First-principles data

Calculations on Mg2Cd3S4Se (space group R3m) with SevenNet-0 (machine-learned potential) yield a G_VRH of 13.60 GPa, an E_VRH of 37.38 GPa, a second-order elastic constant C11 of 71.15 GPa, a second-order elastic constant C12 of 42.74 GPa, a second-order elastic constant C13 of 34.98 GPa and a second-order elastic constant C33 of 80.71 GPa.
Calculations on HfZrCuAl (space group F-43m) with PBE yield a calculated bandgap energy of 0.00 eV.
With r2SCAN+rVV10, we obtain for IrCoSi2 (space group Pmn21) (remark: doubtful: it includes the strain energy of another functional's geometry) an E_f of -0.57 eV/atom.
Calculations on silica (SiO2) (space group Pna21) (+1.5% shear strain between [100] and [010]) with PBE yield a strain energy Es of 0.312 meV/atom and a shear stress component of 0.429 GPa.
With r2SCAN, we obtain for wurtzite boron phosphide (remark: doubtful: it includes the strain energy of another functional's geometry) an energy difference ΔE with respect to the zincblende phase of 13.73 meV/atom.
Calculations on ReO3-type scandium fluoride with LDA yield an average volume per atom of 15.7 Å3/atom. In the lab, it shows a volume of 16.15 Å³/atom (300 K, diffraction).
With Tersoff (force field), we obtain for ordered Si0.5Ge0.5 (space group Pmm2) an average volume per atom of 21.3 Å3/atom.
With RPBE, we obtain for a sheet of Zr2S2SeTe (on the lattice of Mo2S2SeTe) (remark: doubtful) a WF of 4.53 eV.
Calculations on Ca2Ti2MnO8 (space group C2/m) (+2% biaxial strain in the (001) plane, other dimensions held) with r2SCAN yield a magnetic moment per atom of 0.23 μB/atom.
Calculations on IrWO5 (space group Amm2) (-1.6% biaxial strain in the (001) plane) with PBEsol yield an average volume per atom of 12.7 Å3/atom.
With PBEsol, we obtain for KInS2 (space group R-3m) an electron effective mass of 0.21 m_0.
With PBEsol, we obtain for ZnSnO3 (space group C2/m) an average volume per atom of 12.8 Å3/atom.
With LDA, we obtain for diamond cubic silicon (space group Fd-3m) an average volume per atom of 19.8 Å3/atom. In the lab, it shows a volume of 20.02 Å³/atom (diffraction).
With r2SCAN, we obtain for Ba4BiSb (space group I4mm) a lattice parameter along the a axis of 5.279 angstrom, a c-axis length of 19.14 angstrom, a density of 5.479 g/cc, a nearest-neighbor distance averaged over all atoms of 3.593 angstrom, a shortest Sb nearest-neighbour distance of 3.554 angstrom and a distance from Sb to its farthest first-shell neighbor of 3.833 angstrom.
Calculations on Au4Al5Sn3 (space group P-42m) (on the lattice of Au4Al5Ga3) with r2SCAN+SOC yield a density of states N(E) averaged over approximately EF ± 0.4 eV of 0.252 states/eV per atom.
With TPSS, we obtain for MnTe (space group P63/mmc) (+3.6% biaxial strain in the (0001) plane, other dimensions held) (remark: doubtful) a density of states N(E) averaged over approximately EF ± 0.2 eV of 0.148 states/eV per atom.